Calculated properties

| compound | space group | case | method | remark | result | experiment |
|---|---|---|---|---|---|---|
| BiPt2Sn | P-6m2 | - | HSE12s | - | calculated energy gap 0.0 eV | - |
| PS4V | C2/m | 2D sheet, layer number N = 1 | r2SCAN+D3(BJ) | doubtful | ionization potential 5.8 eV | - |
| La3LuO6 | Pm | neutral lanthanum vacancy (site 1 of 3), vs. pure elements, 30 atoms/cell | DFT (r2SCAN) | - | energy of formation 11.9 eV | - |
| Au3Ni | I4/mmm | palladium dopant on a gold site (site 3 of 3), Pd doping level: 16.7% | mBEEF | - | density of states within about 0.4 eV of the Fermi energy 1.189 states/eV per atom | - |
| cubic BaO3Sn | - | - | DFT (PBEsol) | - | bulk modulus B_0 152 GPa | bulk modulus 176 GPa (cubic perovskite, powder, 300 K, high-pressure synchrotron x-ray diffraction) |
| Sc2Pt4ZnSi3 | P-4m2 | neutral Zn-on-Si antisite (8-fold site), 30-atom cell | hybrid DFT (HSE06) | - | density of states within about 0.4 eV of the Fermi energy 0.444 states/eV per atom | - |
| ScPt5Si | P4/mmm | neutral Pt interstitial, 28-atom cell, from the pure elements | DFT (PBEsol) | - | energy of formation 3.0 eV | - |
| tetragonal OSn | - | antimony dopant on a tin site, Sb doping level: 12.5% | r2SCAN+D3(BJ) | - | unit-cell parameter a 3.777 Å; c 4.639 Å; ⟨d⟩ from the doped site to its 4 NNs 2.108 Å; relative change in volume per atom -3.905 % | - |
| NbS | P-3m1 | palladium dopant on a niobium site, substituted fraction x = 1/18 | HSE12s | - | density of states within about 0.4 eV of the Fermi energy 0.435 states/eV per atom | - |
| BaCoO8Te2(100) surface | C2/m | d_slab = 8.5 Å | PBEsol+U | doubtful: it includes the strain energy of another functional's geometry | γ_surf 0.5 J/m² | - |
| HgIr2La2Rh | C2/m | - | PBEsol+DMFT | doubtful: the result may have an error that comes from the set-up or the analysis | quasiparticle mass enhancement 1.036 | - |
| BiSb4Sc5 | Immm | neutral scandium vacancy (site 2 of 3), vs. pure elements, 30 atoms/cell | r2SCAN+SOC | doubtful: it includes the strain energy of another functional's geometry | energy of formation 3.9 eV | - |
| TaMnRh6 | P4/mmm | - | DFT (PBEsol) | - | density of states within about 0.4 eV of the Fermi energy 0.930 states/eV per atom; spin polarization ratio near the Fermi energy 24.99 %; largest single-site spin moment (m_max) 3.133 Bohr magnetons | - |
| NiScTi(10-10) surface | P-62m | d_slab = 3.6 Å | DFT (PBEsol) | - | γ_surf 2.0 J/m² | - |
| Mg2LaPt | Cmcm | Li substituting for Mg, 1 in 12 | DFT-LDA | - | density of states within about 0.4 eV of the Fermi energy 0.601 states/eV per atom | - |
| ordered Si0.5Ge0.5(010) surface | P21/m | 3.9 Å thick hydrogen-passivated film | DFT (PBEsol) | - | E_vac − E_CBM 2.9 eV | - |
| YScTa2O8 | P2 | - | MACE-MPA-0 (machine-learned potential) | - | V/N 13 Å³ per atom | - |
| MgNiRh2(100) surface | I-4m2 | d_slab = 5.6 Å | DFT (r2SCAN) | - | E_vac − E_F 4.5 eV | - |
| AuPt(100) surface | Cmmm | d_slab = 5.6 Å | DFT-LDA | doubtful | density of states within about 0.2 eV of the Fermi energy 0.876 states/eV per atom | - |
| CuS2Se3Y6 | C2/m | - | DFT (PBEsol) | - | elastic-constant Debye temperature T_D 340.3 K | - |
| AsC2GeZr4(11-20) surface | P-6m2 | d_slab = 6.7 Å | DFT (PBEsol) | - | E_vac − E_F 3.3 eV | - |
| CoCu3Ni3 | Imm2 | - | DFT (PBEsol) | - | magnetization M 0.4 μB per atom | - |
| Ge5PbSe6 | P-62m | - | PET-OMat-S (machine-learned potential) | - | G_VRH 17.18 GPa; Young's modulus (Voigt–Reuss–Hill average) 45.62 GPa; Γ-point frequency of the computational cell's topmost phonon branch 163.2 cm^-1; Poisson's ratio (Hill) 0.328; speed of sound (longitudinal, polycrystalline) 3.350 km s⁻¹; transverse sound velocity v_t of the polycrystalline aggregate 1.695 km s⁻¹ | - |
| ordered GaP0.2As0.6Sb0.2(11-20) surface | R3m | d_slab = 8.1 Å | DFT (r2SCAN) | - | ionization potential 5.1 eV | - |
| BaPtAl6 | P4/mmm | neutral Al-on-Pt antisite, 32-atom cell | DFT (r2SCAN) | - | density of states within about 0.4 eV of the Fermi energy 0.247 states/eV per atom | - |
| ScNi8Au3 | R3m | neutral Au vacancy (next to 1 Au, 12 Ni and 3 Sc), 36-atom cell | DFT (r2SCAN) | - | density of states within about 0.4 eV of the Fermi energy 1.091 states/eV per atom | - |
| Rb2Ag2SeTe | P-6m2 | Pb substituting for Ag (next to 3 Te), 1 in 8 | AM05 | doubtful: it includes the strain energy of another functional's geometry | ΔE_sub 1.1 eV | - |
| FeIO6Sr | P312 | - | DFT (r2SCAN) | not the ground state; doubtful | reciprocal of the direction-averaged inverse hole effective mass 4.085 m_0 | - |
| L12 Ir3Sc | Pm-3m | niobium dopant on a scandium site, substituted fraction x = 1/8 | DFT (PBEsol) | - | ΔE_sub -0.3 eV | - |
| MnRh2S4 | I41/amd | nickel dopant on a manganese site, substituted fraction x = 1/4 | hybrid DFT (HSE06) | - | calculated maximum gap around the Fermi energy 0.990 eV; calculated energy separation between the highest filled and lowest empty states 0.990 eV; net spin magnetisation per cell 3 Bohr magnetons; largest single-site spin moment (m_max) 4.348 Bohr magnetons | - |
| Ag2IrF6 | P-31m | neutral Ag vacancy, 27-atom cell | DFT (PBEsol) | - | density of states within about 0.4 eV of the Fermi energy 0.558 states/eV per atom; spin polarization ratio near the Fermi energy -63.10 %; net spin magnetisation per cell 4 Bohr magnetons; largest single-site spin moment (m_max) 0.661 Bohr magnetons | - |
| Hf2ZrN | Cmmm | (100) surface, 4.8 Å film | DFT (r2SCAN) | - | γ_surf 1.9 J/m² | - |